Q: What does rev-vdW-DF2 give for boron arsenide (space group P6_3/mmc, #194) ((0001) in-plane biaxial strain of -1%)?
A: The cell volume per atom is 17.8 Å3/atom.
As measured, unstrained BAs (F-43m) has a volume of 13.63 Å³/atom (diffraction).